MgZnSi2O6 [R3], Ga substituting for Si (site 2 of 2), 12.5% Ga by PBE -> total spin magnetic moment of the cell 0.999 μB, highest spin moment of any atom 0.075 μB
chalcopyrite CuAlSe2(110) surface, slab thickness = 5.9 Å by PBEsol -> IP 5.5 eV
Ni(110) surface [#225], slab thickness = 11.0 Å by PBEsol -> work function φ 4.7 eV; vs observed: work function = 5.04 eV (fcc, single crystal, (110) face, photoemission)
WSSe [#156] by PBE+D3(BJ) -> enthalpy of formation -0.7 eV atom⁻¹
hexagonal close-packed Pd(0001) surface, slab thickness = 6.8 Å by PBEsol -> DOS within ~0.2 eV of E_F 2.288 states/eV per atom
MnCo4Ni3 [P-4m2], Fe substituting for Co (site 3 of 3), 25% Fe by vdW-DF-C09 -> DOS within ~0.4 eV of E_F 1.281 states/eV per atom, spin polarization P close to the Fermi level -9.72 %, total spin magnetic moment of the cell 11.01 μB, highest spin moment of any atom 2.578 μB
Ti3SnS8 [#164], neutral Sn antisite on the S site (Sn_S) (next to 3 Ti), supercell size: 36 atoms, reference: pure elements by PET-OMAD-S (machine-learned potential) (remark: doubtful: it includes the strain energy of another functional's geometry) -> E_form 0.5 eV
IrPtGe2(100) surface [#31], slab thickness = 3.7 Å by PBEsol -> surface energy γ 1.3 J/m^2
LiAsSe2(110) surface [#12], slab thickness = 16.2 Å by PBEsol -> calculated minimum direct band gap 0.264 eV; vs observed: bulk LiAsSe2 (Cc): band gap = 1.11 eV (powder)
Pb2SSe(11-20) surface [#156], slab thickness = 4.2 Å by TPSS -> IP 4.7 eV
InGa2N3 [Cmc21], (100) surface, 14.9 Å film by WC -> IP 6.0 eV
Nb8C7N [#164] by PBEsol -> DOS within ~0.4 eV of E_F 0.461 states/eV per atom
MnP-type PdGe [Pnma], neutral B interstitial, 32-atom cell, Ge-rich by r2SCAN -> E_form 2.7 eV
RuPdSi4 [#166], Ge incorporated on the Si sublattice (Ge_Si) (10-fold site), 1 out of 16 by LDA (remark: doubtful: it includes the strain energy of another functional's geometry) -> substitution energy E_sub 0.5 eV
KNa2AsO4 [I-42m], Si substituting for As, 1 in 4 by r2SCAN -> unit-cell parameter a 5.706 Å, unit-cell edge length c 7.269 Å, doped-site bond distance d_avg, averaged over the 4 nearest neighbours 1.634 Å, change in cell volume per atom -0.489 %
CoFe(001) surface [#74], slab thickness = 15.9 Å by LDA -> work function φ 4.9 eV
Mg2Cd3ZnO6 [#12] by PBE -> average distance from Mg to its 6 nearest neighbors 2.170 Å, average distance from Cd to its 6 nearest neighbors 2.362 Å
MgH2O2, sheet by r2SCAN -> electron affinity χ 0.7 eV
SrAg2 [#74], Hf incorporated on the Sr sublattice (Hf_Sr), 1 out of 8 by r2SCAN -> substitution energy E_sub 2.6 eV
Ag3AsSe4 [#121], Cd incorporated on the Ag sublattice (Cd_Ag) (site 1 of 2), 1 out of 12 by PBEsol -> substitution energy E_sub -0.8 eV
BaSO3 [P21/m] by PBEsol -> average high-frequency dielectric constant 3.231, mean long-wavelength refractive index 1.798
TiTaAl2 [#47], Mo incorporated on the Ta sublattice (Mo_Ta), 1 out of 8 by r2SCAN -> DOS within ~0.4 eV of E_F 0.578 states/eV per atom
AuSn2 [Pbca], (100) surface, 3.5 Å film by PBE -> surface energy γ 0.4 J/m^2
IrCoGeSi, (100) film, with a thickness of about 14 Å, orientation given in the ordered crystal's own axes by PBEsol -> work function φ 4.7 eV